Computed values

According to r2SCAN, ZnGa2GeO6 (P-6m2) has a computed band gap of 0.0 eV.

At the PBE+D3(BJ) level, K2CdSe2O6 (R-3m) shows a computed smallest direct gap of 4.240 eV.

According to SevenNet-l3i5 (machine-learned potential), low clinoenstatite MgSiO3 (under biaxial strain of +1.6% in the (010) plane) has a volume of 11 Å³ per atom. When unstrained MgSiO3 (P21/c) is measured, the volume is 10.46 Å³/atom (diffraction).

At the PBE+D3(BJ) level, TiSSe (P3m1) shows a bulk modulus of 42 GPa.

According to SevenNet-l3i5 (machine-learned potential), LiAuRe2O8 (I-4) has a formation energy of -1.4 eV per atom.

At the GLLB-SC level, a two-dimensional (2D) nanosheet of Cu2WS2Se2 (biaxially strained in plane by +0.8%) shows a hole mass (harmonic mean over directions) of 0.518 m_e.

According to PBEsol, rock-salt MgSe has an electron effective mass of 0.28 electron masses.

At the PBEsol level, InGa2Al2As5 (Cm) (uniaxial strain ε = +1% along [010]) shows an electron effective mass of 0.04 electron masses.

At the PBE level, Cr2MoO9 (Cmmm) shows a magnetic moment of 0.0 μB per atom.

According to GFN1-xTB (tight binding), Mo3ReS8 (Pmm2) (remark: doubtful: it relaxed to a cell whose proportions differ from the given one's by over 8%) has a volume of 18 Å³ per atom.

At the HSE06@PBE level, B1 CsF (under biaxial strain of +3% in the (001) plane) shows a computed smallest direct gap of 7.553 eV.

At the GW (G0W0 from PBE) level, CsTlCl2 (P-3m1) (with the lattice vectors of CsTlBr2) shows a computed band gap of 5.7 eV.

At the r2SCAN level, Ti3Mo5N8 (Pmm2) (under uniaxial strain of +3% in the [001] direction, other dimensions fixed) shows a mean distance to the nearest neighbour of 2.161 Å, a shortest distance from Ti to its first shell of neighbours of 2.163 Å and a longest distance from Ti to its first shell of neighbours of 2.240 Å.

At the optB86b-vdW level, CdSnS2 (P4mm) (remark: doubtful: it includes the strain energy of another functional's geometry) shows a formation energy of -0.4 eV per atom.

According to PBE, MgZn3O4 (I-42m) (under biaxial strain of -0.75% in the (001) plane) has a lattice constant a of 4.586 Å, a lattice constant c of 9.339 Å, a density of 4.809 g/cm³, a mean distance to the nearest neighbour of 1.989 Å, a shortest distance from Zn to its first shell of neighbours of 2.003 Å and a longest distance from Zn to its first shell of neighbours of 2.004 Å.

According to PBE, G-phase Sc6Ni7Al16 has a largest spin moment on one atom of 0.000 μB.

At the PBE level, BaSc2TiO6 (R32) shows a volume of 14 Å³ per atom.

At the PBE level, Sc2O2Te (I4/mmm) shows a volume of 16 Å³ per atom.

According to PBE, Ti8Al4CN3 (P2/m) has a lattice constant a of 5.222 Å, a lattice constant b of 3.015 Å, a lattice constant c of 13.66 Å, a density of 4.207 g/cm³, a mean distance to the nearest neighbour of 2.277 Å and a β of the conventional cell of 90.01 °.

According to PBE, CoAl (R-3m) (under biaxial strain of +2% in the (0001) plane) has a density of states within about 0.2 eV of the Fermi level of 0.810 states/eV per atom, a mean Fermi velocity of 3.652 10⁵ m/s, a spin polarisation near the Fermi level of -38.46 % and a largest spin moment on one atom of 0.752 μB.

At the PBE+D3(BJ) level, B4N2PAs (Imm2) shows a volume of 13 Å³ per atom.

According to PBEsol, TaCu (P4/mmm) has a density of states within about 0.2 eV of the Fermi level of 0.845 states/eV per atom, a mean Fermi velocity of 5.252 10⁵ m/s, a shear modulus (Hill average) of 62.26 GPa, a Young's modulus (Hill average) of 168.9 GPa, an elastic constant C11 of 270.9 GPa and an elastic constant C12 of 169.9 GPa.

According to PBEsol, ZrHf2Nb2N5 (Imm2) has a computed band gap of 0.0 eV.

According to PBEsol, PtAuNi2Si4 (Pm) has a density of 9.323 g/cm³, a mean distance to the nearest neighbour of 2.354 Å, a lattice constant a of 5.442 Å, a lattice constant b of 3.508 Å, a lattice constant c of 5.801 Å and a β of the conventional cell of 90.50 °.